First-principles data

Formula	Space group	Case	Theory	Remark	Result	experimental value
TaNiSi	F-43m	-	GGA-PBEsol	-	volume 14.7 Å³ per atom	-
Al₂GaN₄Y	P4̄2m, No. 111	-	r²SCAN	-	hole mass (harmonic mean over directions) 1.555 m_e	-
Fe₂NiRe	P4/mmm, No. 123	pressure: 2.5 GPa	PET-OMat-S (machine-learned potential)	doubtful: it relaxed to a cell whose proportions differ from the given one's by over 8%	lowest optical phonon at the zone centre (negative if imaginary) 125.3 cm⁻¹	-
FePb₂	P4₂/mnm, No. 136	-	DFT-LDA	not the ground state; doubtful: it includes the strain energy of another functional's geometry	formation energy 0.51 eV per atom	-
α-cristobalite germanium(IV) oxide	P4₁2₁2, No. 92	uniaxial strain ∥ [100]: +1.5%	HSE	-	volume 15.8 Å³ per atom	unstrained GeO2 (P42/mnm): volume = 9.26 Å³/atom (diffraction)
Ir₃Zn	P4/mmm, No. 123	-	SevenNet-l3i5 (machine-learned potential)	-	lowest optical phonon at the zone centre (negative if imaginary) 85.99 cm⁻¹	-
O₄PtSn	P2/m, No. 10	-	HSE03	-	theoretical band gap 1.27 eV	-
AlPd₂Y	P6₃/mmc, No. 194	pressure: 3 GPa	HSE	-	lowest optical phonon at the zone centre (negative if imaginary) 77.02 cm⁻¹	-
RbTlS5	Cm	-	GGA-PBEsol	without LO-TO splitting	highest zone-center phonon frequency 476 cm⁻¹	-
Br₈CaRa₂Sr	C2/m, No. 12	uniaxial strain ∥ [010]: +2%	HISS	-	volume 36.4 Å³ per atom	-
AlN₂Sc	Pmmn, No. 59	-	PBEsol on HSE06 bands+SOC	-	electron mobility at 300 K (mean over directions) 201.2 cm²/(V s); electron mobility at 300 K (along the stress) 200.4 cm²/(V s); electron mobility at 300 K (across the stress, on average) 201.6 cm²/(V s); hole mobility at 300 K (mean over directions) 152.1 cm²/(V s); hole mobility at 300 K (along the stress) 113.2 cm²/(V s); hole mobility at 300 K (across the stress, on average) 171.5 cm²/(V s)	-
MgAl2Te4	P-42m	-	GGA-PBEsol	-	bulk modulus 32 GPa	-
AcO₆ScSe	P312, No. 149	using the AcScTeO₆ cell parameters	HSE06+BSE	-	binding energy of the lowest direct exciton 0.884 eV; refractive index at 589 nm with excitons 2.038	-
TiPt2Se5Te	Cm	-	HSE06+D3(BJ)	-	theoretical band gap 0.20 eV	-
AlPS₂Se	C2/m, No. 12	-	r²SCAN+rVV10	doubtful: it includes the strain energy of another functional's geometry	formation energy -0.56 eV per atom	-
BrHHg	P1, No. 1	using the HgHI cell parameters	optB88-vdW	-	theoretical smallest direct gap 1.962 eV	-
Al₂GaInSb₄	I4̄, No. 82	-	HSE	doubtful	mean electron effective mass 0.16 electron masses	-
PdPt₅Sn₂	I4/mmm, No. 139	-	r²SCAN	-	density of states within about 0.4 eV of the Fermi level 0.312 states/eV per atom; highest zone-centre vibration of the computed cell 192.2 cm⁻¹; energy of mixing from Pt3Sn and Pd3Sn in the Pm-3m structure -14.51 meV/atom	-
Al₂BInN₃P	Amm2, No. 38	-	HSE	doubtful: it includes the strain energy of another functional's geometry	energy of mixing from BAl3N3P and BIn3N3P in the Amm2 structure -20.37 meV/atom	-
HfNZr₂	C2, No. 5	+1% strain along [100], no Poisson relaxation	MACE-MPA-0 (machine-learned potential)	-	energy relative to the unstrained cell 1.254 meV/atom; uniaxial stress, positive in tension 2.216 GPa	-
Cs2CaCd2S4	C2/m	-	GGA-PBEsol	without LO-TO splitting	highest zone-center phonon frequency 293 cm⁻¹	-
Al₄CoGe₂La	R3̄m, No. 166	-	PBEsol+DMFT	-	theoretical band gap 0.00 eV	-
AsIn₆Sb₅	P3m1, No. 156	-	GGA-PBEsol	doubtful	lattice thermal conductivity along the c axis at 300 K 7.738 W/(m K)	-
Ca₃S₈SnSr₃	R3̄m, No. 166	uniaxial strain ∥ [112̄0]: -3%	r²SCAN	-	lowest optical phonon at the zone centre (negative if imaginary) 70.48 cm⁻¹; mean electronic relative permittivity 4.551; long-wavelength refractive index (mean over directions) 2.133	-
Sc2InN3	Immm	+1.6% biaxial strain in the (010) plane, other dimensions held	HSE	-	theoretical band gap 2.24 eV	-
C₃Sn₅	R3m, No. 160	-	HSE	-	theoretical band gap 0.00 eV	-
BiNaO₆Sn₂	R3, No. 146	-	GGA-PBEsol	without LO-TO splitting	highest zone-center phonon frequency 699 cm⁻¹	-
HfPd2In	Fm-3m	-	LAK	-	formation energy -0.62 eV per atom	-
V4AlZn5	P1	-	r²SCAN	doubtful: the cells may differ in a second way, such as a distortion that only some of them made, so their differences needn't come from the stated change	highest zone-centre vibration of the computed cell 344.8 cm⁻¹	-
MgAuF4	P21/c	-	r²SCAN	doubtful: two programs disagree under PBEsol	mean distance from the Au site to its 4 nearest neighbours 2.124 Å	-
Ba4Pt	P2/m	-	GGA-PBEsol	-	bulk modulus 12 GPa	-
NiPd₂Ta	P4/mmm, No. 123	-	HSE	-	net magnetic moment 0.27 μB per atom	-